Simulation summary

- In6PAs3Sb2 in P3m1: PBE+D3 (remark: doubtful: it includes the strain energy of another functional's geometry) ΔE_f -0.17 eV atom⁻¹
- CoNi4Si10 in I4/mmm: GFN1-xTB (tight binding) atomic volume 14.7 Å³ per atom
- CdSn3O4, sheet: PBEsol lattice parameter along the a axis 5.539 angstrom, mean nearest-neighbor separation 2.206 angstrom, thickness d from the bottommost to the topmost atom 2.251 angstrom, distance from cadmium to the closest atom in its first coordination shell 2.188 angstrom, longest Cd–X distance (X = first-shell neighbor) 2.188 angstrom
- AgBS₂ in I4̄2d, no. 122: PBE average electron effective mass 0.38 m₀
- AgMgBO₃ in P6₃/mmc, no. 194: PBEsol lowest q = 0 optical phonon frequency ν_opt (minus sign if imaginary) -238.2 cm-1, mean electronic dielectric constant ε_∞ 4.085, polarization-averaged long-wavelength refractive index 2.021
- Au₄InSb in C2, no. 5: PBE computed energy gap 0.00 eV
- yttrium monoaluminate in R32, no. 155: MACE-MPA-0 (machine-learned potential) bulk modulus K 174 GPa [experiment: YAlO3 (Pnma): bulk modulus 204 GPa (room-temperature measured value quoted from Poirier)]
- WNb₂ in Fmmm, no. 69, using the WMo₂ cell parameters: PBE DOS within ~0.2 eV of E_F 0.744 states/eV per atom, average Fermi velocity 6.735 10⁵ m/s
- Ti₂RuFeO₆ in R3, no. 146: AM05 DOS within ~0.2 eV of E_F 0.551 states/eV per atom, spin polarisation in the vicinity of the Fermi level -92.61 %, largest atomic spin magnetic moment 3.462 μ_B
- WS2 in P63/mmc: LDA directional harmonic mean hole mass ⟨1/m_h*⟩⁻¹ 0.637 m₀ [experiment: WS2 (single-layer 2H, P63/mmc): hole mass 0.45 m_e (monolayer, doped, 85 K, ARPES)]
- CsGeI3 in Pnma: r2SCAN computed energy gap 2.44 eV [experiment: CsGeI3 (R3m): band gap 1.6 eV]
- fluorite-type tin(IV) oxide: PET-OMat-S (machine-learned potential) Voigt–Reuss–Hill shear modulus 44.00 GPa, aggregate Young's modulus Y (VRH) 121.8 GPa, stiffness matrix element C11 433.6 GPa, stiffness matrix element C12 45.91 GPa, stiffness matrix element C44 4.67 GPa [experiment: SnO2 (P42/mnm): shear modulus 101.7 GPa, Young's modulus 263 GPa (298 K)]
- Nb₃MoS₈ in P6̄m2, no. 187: vdW-DF-cx ΔE_f -1.23 eV atom⁻¹
- LiAgCoF₄ in P2, no. 3: PBE+U lattice parameter along the a axis 6.434 angstrom, lattice parameter b 6.434 angstrom, unit-cell parameter c 9.138 angstrom, β (conventional cell) 90.10 °
- tetragonal hafnium(IV) oxide, -1.5% (001) biaxial strain: PBEsol elastic strain energy 10.02 meV per atom, average in-plane stress (tensile positive) -9.716 GPa
- ScAlN2 in P4/mmm: PBEsol Voigt–Reuss–Hill shear modulus 178.1 GPa, aggregate Young's modulus Y (VRH) 423.4 GPa, stiffness matrix element C11 487.7 GPa, stiffness matrix element C12 64.07 GPa, stiffness matrix element C13 132.9 GPa
- Nb₂O₂F₃ in C2/c, no. 15: PBE (remark: doubtful) DOS within ~0.4 eV of E_F 0.395 states/eV per atom
- GeSi₅C₆ in P31m, no. 157: LAK directional harmonic mean hole mass ⟨1/m_h*⟩⁻¹ 0.625 m₀
- aluminium orthovanadate in Cmmm, no. 65: PBEsol atomic volume 9.3 Å³ per atom
- Hf2SiN4 in I-42d, -2.4% biaxial strain in the (001) plane: MACE-MPA-0+D3(BJ) (machine-learned potential) elastic strain energy 15.15 meV per atom, average in-plane stress (tensile positive) -8.389 GPa
- nickel sulphide in F4̄3m, no. 216: LDA DOS within ~0.4 eV of E_F 0.937 states/eV per atom, maximum phonon frequency at Γ (simulation cell) 380.5 cm-1
- BaSr₂Ti₃O₉ in Cmmm, no. 65, under biaxial strain of +2% in the (001) plane, other dimensions fixed: rigid-ion Morse (force field) elastic strain energy 10.64 meV per atom, average in-plane stress (tensile positive) 6.548 GPa
- 4H-carborundum, -3% (0001) biaxial strain: GFN1-xTB (tight binding) elastic strain energy 32.90 meV per atom, average in-plane stress (tensile positive) -16.25 GPa
- Ba₂CaTi₃O₉ in Cmmm, no. 65, +1.2% [001]/[100] shear strain: PBEsol elastic strain energy 0.605 meV per atom, shearing stress 1.375 GPa
- Cd₄HgZnS₆ in Cm, no. 8: PBE ΔE_f -0.57 eV atom⁻¹
- HfZr₃C₂N₂ in Cm, no. 8, under biaxial strain of -4.5% in the (001) plane, other dimensions fixed: LDA mean nearest-neighbor separation 2.185 angstrom, distance from carbon to the closest atom in its first coordination shell 2.175 angstrom, longest C–X distance (X = first-shell neighbor) 2.271 angstrom
- ScInGa₂O₆ in R3, no. 146, -1.2% [11̄00] uniaxial strain: PBEsol elastic strain energy 1.151 meV per atom, stress along the uniaxial loading direction (positive for tension) -2.645 GPa
- cupric telluride in P6₃/mmc, no. 194: r2SCAN+D3(BJ) bulk modulus K 86 GPa
- GeSi₂O₆ in C222, no. 21, +1% [100] uniaxial strain: optB88-vdW computed lowest direct band-gap energy E_dir 4.553 eV
- Hf₂Zr₄C₃N₃ in Cm, no. 8: r2SCAN DOS within ~0.4 eV of E_F 0.243 states/eV per atom
- Zr₂HfCN₂ in P3m1, no. 156: revPBE (remark: doubtful: it includes the strain energy of another functional's geometry) ΔE_f -1.41 eV atom⁻¹
- ZrGa2-type TiAl₂, -1.5% (001) biaxial strain: PBEsol computed energy gap 0.00 eV